DFT results

With PBEsol, we obtain for LuCuAl4Ge2 (R-3m) a density of 5.634 g/cm³, a mean distance to the nearest neighbour of 2.525 Å, a lattice constant a of 4.098 Å, a lattice constant c of 29.90 Å and a mean distance from the Lu site to its 6 nearest neighbours of 2.864 Å.
Calculations on ZrMnO4 (P21/c) (at 3 GPa) with r2SCAN yield a largest spin moment on one atom of 2.780 μB.
Calculations on PtFe3 (P4/mmm, tetragonal) with OFR2 (remark: doubtful: it includes the strain energy of another functional's geometry) yield a formation energy of -0.07 eV per atom.
Calculations on NbNa2CsSe4 (I-42m, tetragonal) with LDA yield a formation energy of -0.99 eV per atom.
Calculations on SrBaO4 (C2/m, monoclinic) (at 16 GPa) with PBEsol yield a volume of 13.0 Å³ per atom.
With SevenNet-0 (machine-learned potential), we obtain for Sn2Cu2Ca (C2/m, monoclinic) a lowest optical phonon at the zone centre (negative if imaginary) of 76.02 cm⁻¹.
With r2SCAN, we obtain for NiRu4Ge5 (C2/m, monoclinic) a density of states within about 0.2 eV of the Fermi level of 0.618 states/eV per atom.
With HSE06, we obtain for InHgAgTe3 (Cc, monoclinic) a calculated band gap of 0.52 eV.
With vdW-DF3-opt1, we obtain for BiLi3S4 (I4/mmm, tetragonal) a density of states within about 0.2 eV of the Fermi level of 0.750 states/eV per atom.
With N12, we obtain for SnAgZr (P-62m, hexagonal) a formation energy of -0.30 eV per atom.
With LDA, we obtain for Zr3SrBaO8 (Cm, monoclinic) (remark: doubtful) a hole mass (harmonic mean over directions) of 3.024 m_e.
With HSE06+D3(BJ), we obtain for C8H8BrNO2 (P21, monoclinic) (+6.75% shear strain between [100] and [010]) a calculated smallest direct gap of 3.580 eV.
With r2SCAN, we obtain for CoNa2F2Cl2 (C2/m, monoclinic) (spins parallel) a largest spin moment on one atom of 2.514 μB.
Calculations on HfCu2P2 (P-3m1, trigonal) (-1% biaxial strain in the (0001) plane) with PET-OMAD-S (machine-learned potential) yield a lowest optical phonon at the zone centre (negative if imaginary) of 109.5 cm⁻¹.
Calculations on C5As4 (R3c, rhombohedral) with r2SCAN+D3(BJ) yield a calculated band gap of 2.14 eV.
Calculations on Y2TiLi6 (P6/mmm) with PBEsol+SOC (remark: doubtful) yield a density of states within about 0.2 eV of the Fermi level of 1.159 states/eV per atom and a largest spin moment on one atom of 0.010 μB.
Calculations on Al5CuTi4 (P4/mmm, tetragonal) with HSE06 yield a calculated band gap of 0.00 eV.
Calculations on Fe3MnTe4 (P-42m, tetragonal) with AM05 yield a density of states within about 0.2 eV of the Fermi level of 1.211 states/eV per atom, a spin polarisation near the Fermi level of 33.24 % and a largest spin moment on one atom of 2.941 μB.
With r2SCAN+D4, we obtain for GaS (Fm-3m, cubic) a density of states within about 0.2 eV of the Fermi level of 0.400 states/eV per atom and a mean Fermi velocity of 8.787 10⁵ m/s.
Calculations on N-Nb2O5 with HSE06 yield a lattice constant a of 28.65 Å, a lattice constant b of 3.785 Å, a lattice constant c of 17.66 Å, a density of 4.507 g/cm³, a mean distance to the nearest neighbour of 1.847 Å and a β of the conventional cell of 125.1 °. In the lab, Nb2O5 (phase not stated) shows a density of 4.47 g/cm³ (theoretical (fully dense)).
With MACE-MPA-0 (machine-learned potential), we obtain for Ru4Si3Ge (R3, rhombohedral) a formation energy of -0.56 eV per atom.
With OFR2, we obtain for CuSrSBr (P4/nmm, tetragonal) a mean electron effective mass of 0.36 electron masses.
With PET-OMat-S (machine-learned potential), we obtain for MoV4 (R-3m, rhombohedral) a formation energy of -0.06 eV per atom.
Calculations on alpha-PbO2-type GeO2 (Pbcn, orthorhombic) (-1% biaxial strain in the (010) plane) with SevenNet-0 (machine-learned potential) yield a volume of 9.4 Å³ per atom. Experiment gives unstrained GeO2 (P42/mnm) a volume of 9.20 Å³/atom (diffraction).
Calculations on ZnMnF4 (P21212, orthorhombic) with r2SCAN yield a net magnetic moment of 0.83 μB per atom.
Calculations on AlFeNaH6 (P312, trigonal) (-1.5% biaxial strain in the (0001) plane) with HSE06 yield a strain normal to the (0001) plane of 0.933 %.
With PBEsol, we obtain for Ag2SrS2 (I41/amd, tetragonal) (+0.75% uniaxial strain along [100]) a mean electron effective mass of 0.23 electron masses.
Calculations on BaSrCoVO6 (F-43m) with TM yield a volume of 11.4 Å³ per atom.
Calculations on Ti2TaSe4Te2 (P3m1, trigonal) (+1% biaxial strain in the (0001) plane) with rev-vdW-DF2 (remark: doubtful: the average over energy may be far from the value at the Fermi level itself, and can even change the other way) yield a density of states within about 0.2 eV of the Fermi level of 0.840 states/eV per atom.
Calculations on Co6BSn2 (P-62m) with r2SCAN (remark: doubtful) yield a volume of 12.7 Å³ per atom.
Calculations on Mn8C (Fm-3m, cubic) with PBEsol+SOC (remark: doubtful) yield a density of states within about 0.2 eV of the Fermi level of 1.031 states/eV per atom, a largest spin moment on one atom of 1.994 μB and a largest orbital moment on one atom, in size of 0.010 μB.
With HISS, we obtain for ZnCa3O (Pm-3m, cubic) (-2% biaxial strain in the (110) plane) a calculated band gap of 0.00 eV.